Calculated properties

| Compound | Symmetry | Case | Functional | Remark | Result | measured |
|---|---|---|---|---|---|---|
| La2BaSe3 | P-3m1 | - | PBEsol | without LO-TO splitting | highest optical phonon frequency at Γ 183 cm^-1 | - |
| GaAl2Cd3Ir6 | Cmmm | - | rev-vdW-DF2 | - | computed band gap 0.00 eV | - |
| In3NPAs | P3m1 | at 4 GPa | PBEsol | - | mean atomic volume 21.6 Å³/atom | - |
| Zn3Zr2Ge | Pmm2 | - | r²SCAN | - | unit-cell edge length a 3.280 Å; lattice parameter b 4.240 Å; lattice parameter c 7.325 Å; theoretical density 7.356 g/cm³; average nearest-neighbor distance 2.589 Å | - |
| NbSc2LiO6 | R3 | +1.5% biaxial strain in the (0001) plane | LDA | - | ΔE vs. the undeformed cell 4.923 meV per atom; mean in-plane stress (negative in compression) 4.705 GPa | - |
| In2Al2NSb3 | Amm2 | - | r²SCAN | - | lowest optical-branch frequency at the BZ center (negative for an imaginary mode) -43.12 cm^-1 | - |
| Ir2Mn | Cmmm | - | LDA | - | magnetic moment 0.16 μB per atom | - |
| LiNbO3-type TiZnO3 | - | -4.5% uniaxial strain along [0001] | r²SCAN | - | static dielectric constant κ 39.5 | unstrained TiZnO3 (R-3): static permittivity = 19 (ceramic, at 10 GHz) |
| ZnP2 | Pna2_1 | - | HSE06 | - | computed band gap 2.22 eV | ZnP2 (P41212): band gap = 2.21 eV (optical spectra) |
| B2 RuAl | Pm-3m | -1.2% uniaxial strain along [001] | TASK | - | resistivity–mean free path product in the basal plane 5.563 10⁻¹⁶ Ω m²; bulk resistivity × MFP, c direction 5.301 10⁻¹⁶ Ω m² | - |
| PbSiC | P-3m1 | - | r²SCAN | - | enthalpy of formation 0.74 eV/atom | - |
| CrB2 | P6_3/mmc | - | PET-OMat-S (machine-learned potential) | - | enthalpy of formation -0.41 eV/atom | CrB2 (P6/mmm): formation enthalpy = -119.4 kJ/mol (298 K, solute-solvent drop calorimetry) |